Simulation summary

rhombohedral ordered Mg<sub>0.5</sub>Hg<sub>0.5</sub>S (space group R3m, no. 160), 2 GPa by PET-OMAD-S+D3(BJ) (machine-learned potential) => volume 22.4 Å³ per atom
Sb2AsS2 (space group C2/m) by rVV10 => volume 25.7 Å³ per atom [experiment: volume = 24.04 Å³/atom (diffraction)]
Mg3ZnO4 (space group P4/nmm), -2.25% biaxial strain in the (001) plane by DFT (PBEsol) => volume 9.2 Å³ per atom
trigonal Cd<sub>2</sub>O<sub>3</sub>Sr (space group P-3m1, no. 164) by r2SCAN meta-GGA => volume 14.3 Å³ per atom
monoclinic MgNaO<sub>2</sub>Rb (space group C2/c, no. 15), +1.5% (001) biaxial strain by HSE06 hybrid DFT => volume 16.3 Å³ per atom
orthorhombic AgCs$_2$As (space group Cmcm, no. 63), (001) biaxial strain, ε = +3% by r2SCAN meta-GGA => volume 38.2 Å³ per atom
tetragonal CrIrTa<sub>2</sub> (space group P4/mmm, no. 123), 4 GPa by DFT (PBEsol) => volume 14.9 Å³ per atom
monoclinic CaMg<sub>2</sub>S<sub>3</sub> (space group C2/m, no. 12) by GAM => volume 19.7 Å³ per atom
monoclinic LaSe<sub>2</sub> (space group C2/m, no. 12) by DFT (PBEsol) => volume 28.5 Å³ per atom
NbMo3C2N2 (space group P-3m1) by DFT (PBEsol) => volume 10.2 Å³ per atom
tetragonal NbScSn (space group P4/nmm, no. 129) by r2SCAN+rVV10 => volume 21.4 Å³ per atom
V3InC2 (space group P63/mmc) by r2SCAN+rVV10 => volume 11.7 Å³ per atom